Computed values

Formula; Symmetry; Case; measured; Theory; Remark; Result
Br4I2K2LiSc; I4/m; ε_biax = +1.5% in the (110) plane, all other strains zero; -; PBEsol; -; "frequency of the lowest Γ-point optical mode (negative values denote imaginary frequencies) 12.60 1/cm; ε_∞ (isotropic average) 3.800; orientationally averaged refractive index in the long-wavelength limit 1.949"
Zn2SnSiN4; I-4; -; -; TM; -; reciprocal of the direction-averaged inverse hole effective mass 1.150 m_e
AuBiIn2Sn; P3m1; -; -; LDA; -; volume per atom 26 Å^3/atom
NaIrTe2; P63/mmc; -0.75% biaxial strain in the (0001) plane; -; PET-OMat-S (machine-learned potential); without LO-TO splitting; ω_max(Γ) 177 1/cm
ordered In0.8Al0.2P0.2As0.8; R3m; -1% uniaxial deformation along [11-20]; -; PBEsol; without LO-TO splitting; ω_max(Γ) 354 1/cm
B8Lu3Sc; P6/mmm; under biaxial strain of +2% in the (11-20) plane; -; r²SCAN+SOC; -; calculated VBM–CBM gap 0.0 eV
Be5Pt; F-43m; +3.38% shear, axes [001] and [110]; -; r2SCAN; -; frequency of the lowest Γ-point optical mode (negative values denote imaginary frequencies) 269.3 1/cm
BeLiP; R-3m; -; BeLiP (P4/nmm): volume 13.15 Å³/atom (diffraction); r²SCAN+D3(BJ); -; volume per atom 13 Å^3/atom
Al5P2AsSb2; I-4m2; -; -; HISS; -; calculated VBM–CBM gap 1.7 eV
CdHg4Mg2S7; R3m; ε_biax = +1.5% in the (0001) plane, all other strains zero; -; PET-MAD-S 1.6+D3(BJ) (machine-learned potential); -; "E_strain 4.375 meV atom⁻¹; avg. in-plane stress (+ = tension) 1.853 GPa"
Ag3LaPd2; P6/mmm; -; -; r2SCAN; -; "density 9.413 g/cm3; avg. NN distance r_NN 2.821 angstrom; unit-cell edge length a 5.457 angstrom; unit-cell parameter c 4.621 angstrom; mean bond length between the Pd site and its 12 nearest neighbours 2.973 angstrom"
PRhY; P-62m; -; -; PBEsol; -; "frequency of the lowest Γ-point optical mode (negative values denote imaginary frequencies) 80.09 1/cm; ρ_ab (phonon-limited, 300 K) 188.1 micro-ohm cm; c-axis ρ_e-ph at 300 K 87.34 micro-ohm cm; electron-phonon interaction constant lambda 1.550; conduction-electron mean free path at 300 K 1.893 nm"
ordered Ga0.375Al0.625Sb; R3m; -; -; r²SCAN0+SOC; -; calculated VBM–CBM gap 1.7 eV
Br6Cs2Zr; P-3m1; -; Br6Cs2Zr (Fm-3m): optical gap 3.76 eV (nanostructure, UV-visible absorption onset); HSE06; -; calculated VBM–CBM gap 3.9 eV
AsI2Mg4P; P2/m; -; -; HSE06; -; "reciprocal of the direction-averaged inverse hole effective mass 0.339 m_e; G_Hill 22.46 GPa; VRH Young's modulus 57.75 GPa; maximum zone-centre phonon frequency ω_max of the modelled cell 318.4 1/cm; Poisson's ratio ν_H in the Hill approximation 0.286; longitudinal acoustic velocity (polycrystalline average) 4.375 km s⁻¹"
Sc4SSeTe4; Pm; -; -; LDA; -; ΔH_f -1.5 eV/atom
PbSe4Sr3; Pmmm; -; -; r²SCANh; -; volume per atom 31 Å^3/atom
ordered Sn0.375Si0.625; R3m; -; -; HSE06; -; calculated minimum direct energy gap 0.514 eV
HfNbSnC; P-3m1; -; -; PBEsol; -; volume per atom 16 Å^3/atom
PRu2SiY; I4mm; at the lattice parameters of YFe2SiP; -; r2SCAN; -; frequency of the lowest Γ-point optical mode (negative values denote imaginary frequencies) 182.4 1/cm
HfMo4Sc; F-43m; -; -; HISS; without LO-TO splitting; ω_max(Γ) 314 1/cm
Hf2Ti2C; P-3m1; -; -; PBEsol; -; ΔH_f -0.3 eV/atom
NaGeP; P63mc; -; -; PBEsol; -; volume per atom 21 Å^3/atom
ordered In0.25Ga0.25Al0.5Sb; P-42m; -; -; r2SCAN; -; "density 4.903 g/cm3; avg. NN distance r_NN 2.696 angstrom; unit-cell edge length a 6.269 angstrom; unit-cell parameter c 6.252 angstrom; mean bond length between the Sb site and its 4 nearest neighbours 2.713 angstrom"
CdK2Te4Th; P2/m; -; -; RS-DDH; -; calculated VBM–CBM gap 1.8 eV
BNi; I4_1/amd; -; BNi (orthorhombic, Cmcm): density 7.17 g/cm³ (theoretical density); r2SCAN; -; "density 7.292 g/cm3; avg. NN distance r_NN 1.932 angstrom; unit-cell edge length a 2.939 angstrom; unit-cell parameter c 14.66 angstrom; minimum distance from Ni to any other atom 2.083 angstrom"
YSbV2O8; I-4m2; -; -; PBEsol; -; volume per atom 13 Å^3/atom
4H-CSi; -; under uniaxial strain of +2.4% in the [11-20] direction, other dimensions fixed; -; r2SCAN; -; "avg. NN distance r_NN 1.892 angstrom; shortest Si–neighbor distance in the first coordination shell 1.891 angstrom; longest Si–neighbour distance in the first coordination sphere 1.909 angstrom"
K2Pd3Se4; Fmmm; -; -; HSE06; -; ΔH_f -0.9 eV/atom
In3Al2P3As2; R3m; at 1.5 GPa; -; PET-MAD-S 1.6 (machine-learned potential); -; frequency of the lowest Γ-point optical mode (negative values denote imaginary frequencies) 37.51 1/cm
NbO4Y; P2/c; P = 2.5 GPa; NbO4Y (M fergusonite (monoclinic), C2/c) at ambient pressure: highest zone-centre phonon 815 cm⁻¹ (powder, Raman-active modes only, Raman spectroscopy); r2SCAN; without LO-TO splitting; ω_max(Γ) 812 1/cm
KS4Se4; I-4; -; -; HSE06; -; "DOS within ~0.4 eV of E_F 0.376 states/eV per atom; maximum zone-centre phonon frequency ω_max of the modelled cell 473.5 1/cm"